Computed values

SrY2Te4 (P2/m) by HSE06 => calculated VBM–CBM gap 1.4 eV
tantala (Cmmm), +1% biaxial strain in the (001) plane by HSE06 => calculated smallest valence-to-conduction band gap at the same k-point 4.220 eV [measured: unstrained Ta2O5 (Amm2): band gap = 4.0 eV (powder, diffuse reflectance)]
AlSbSe3 (C2/m), on the lattice of AlAsSe3 by MACE-MPA-0+D3(BJ) (machine-learned potential) (remark: without LO-TO splitting) => ω_max(Γ) 342 cm⁻¹
tetragonal yttrium dicarbide, -1% biaxial strain in the (001) plane by rev-vdW-DF2 => DOS within ~0.2 eV of E_F 0.256 states/eV per atom, Fermi-surface average of v_F 9.308 10⁵ m/s, strain-induced change in total energy 2.401 meV/atom, average in-plane normal stress (+ tensile, − compressive) -2.837 GPa
indium(III) antimonide-IV (Cmcm), +2.4% uniaxial strain along [100] by HSE12s => calculated VBM–CBM gap 0.0 eV [measured: unstrained InSb (F-43m): band gap = 0.16 eV]
beta-MoB (Cmcm) by PBEsol+DMFT => maximum PM-phase persistent d-shell moment 0.056 μB, largest instantaneous d-shell magnetic moment 1.717 μB, quasiparticle mass enhancement 1.086
Li3In (Fm-3m), at 3 GPa by LDA => atomic volume 15 A^3/atom
Ir5Al4Ge (P4/mmm) by HSE06 => calculated VBM–CBM gap 0.0 eV
W2SeSO8 (Cm) by BLYP => calculated VBM–CBM gap 0.0 eV
arsenic selenide (R-3m) by HSE06+D3 => cell parameter a 3.742 angstrom, unit-cell edge length c 28.18 angstrom, density ρ 5.636 g/cc, mean NN distance 2.633 angstrom, shortest center-to-vertex distance in the Se coordination polyhedron 2.597 angstrom, longest Se bond length in the first coordination shell 2.774 angstrom [measured: As2Se3 (amorphous): density = 4.55 g/cm³]
K2Li4AsSb (Pmm2) by r²SCAN => CBM effective mass 0.27 m0
YHfAl6 (P-6m2) by HSE06 (remark: doubtful: it includes the strain energy of another functional's geometry) => E_f -0.4 eV/atom